Computed values

compound & space group & system & experiment & method & remark & mean atomic volume [Å³ per atom] \\
\hline
Cu1 N2 P1 & I$\bar{4}$2d, tetragonal & - & - & r2SCAN & - & 10 \\
P1 Si1 Ti1 & P4/nmm, tetragonal & +1% uniaxial strain along [110] & - & r2SCAN & - & 15 \\
Mo1 Ta5 W4 & P4/mmm, tetragonal & - & - & PBEsol & - & 16 \\
Al1 Cu3 Ta1 & Cmcm, orthorhombic & - & - & EAM (force field) & doubtful: it relaxed to a cell whose proportions differ from the given one's by over 8% & 14 \\
C16Cl8N2 & P-1 & - & - & HSE06+D3(BJ) & - & 16 \\
Ag1 Cu1 Hg1 Sn1 Te4 & I$\bar{4}$, tetragonal & +0.75% biaxial strain in the (001) plane & - & r2SCAN & - & 32 \\
ilmenite-type calcium metastannate & - & - & volume = 13.29 Å³/atom (diffraction) & rigid-ion Morse (force field) & - & 13 \\
CS$_2$ (carbon bisulfide) & P6$_3$/mmc, hexagonal & - & - & r2SCAN+rVV10 & - & 14 \\